formula  symmetry  system  method  result  expt.
MoVS4  P-6m2  -  rev-vdW-DF2  mean atomic volume 17.4 Å3/atom  -
hexagonal TiSiC2  P6_3mc  lattice fixed to that of TaSiC2  PBEsol  calculated min. direct gap 0.646 eV  -
rhombohedral MgSnO3  R-3  R-3 chemical order, 38% hetero-pairs  MACE-MPA-0 (machine-learned potential)  configurational energy relative to the ordered R-3 structure containing 25% unlike pairs 63.44 meV atom⁻¹  -
alpha-SnO  P4/nmm  -  PBE+D3(BJ)  mean atomic volume 17.5 Å3/atom  volume = 17.48 Å³/atom (diffraction)
trigonal In4Se3S  P3m1  -  vdW-DF-C09  ΔEf -0.54 eV per atom  -
trigonal Mg2HgSeTe2  P3m1  -  PBEsol  mean atomic volume 31.4 Å3/atom  -
ScMnNi4In2  R-3m  +0.75% biaxial strain in the (0001) plane  PBE  magnetic moment per atom 0.53 μB per atom  -
monoclinic ZrMo3N4  P2/m  -  r2SCAN  density of states N(E) averaged over approximately EF ± 0.2 eV 0.441 states/eV per atom  -
HfZrCl6  P312  at 6 GPa  r²SCAN+rVV10  density of states N(E) averaged over approximately EF ± 0.2 eV 0.667 states/eV per atom  -
Hf2WNb2N5  Immm  -  PBEsol  density ρ 12.36 g cm⁻³; ⟨dNN⟩ 2.192 Å; lattice constant a 3.114 Å; b 4.405 Å; c 15.60 Å; average W-site bond length (6 nearest neighbors) 2.177 Å  -
cubic Mg3ZnO4  Pm-3m  -  r2SCAN  CBM effective mass 0.30 m_e  -
Hf2ZrTiO8  C222  -  PET-OMAD-S (machine-learned potential)  mean atomic volume 13.3 Å3/atom  -
rhombohedral ScBiAl2O6  R3  -  PBEsol  hole effective mass (harmonic mean over directions) 1.496 m_e  -
monoclinic MnSnN2  C2/m  +1.6% (010) biaxial strain  PBE  density of states N(E) averaged over approximately EF ± 0.4 eV 0.090 states/eV per atom; largest on-site spin moment 4.299 μB; energy difference ΔE with respect to the unstrained lattice 5.812 meV atom⁻¹; mean biaxial stress (tension positive) 5.013 GPa  -
C15 TaV2  -  -  LDA  density of states N(E) averaged over approximately EF ± 0.2 eV 1.384 states/eV per atom  -
rhombohedral CrRu3Si4  R3  -  PET-OMat-S (machine-learned potential)  mean atomic volume 13.1 Å3/atom  -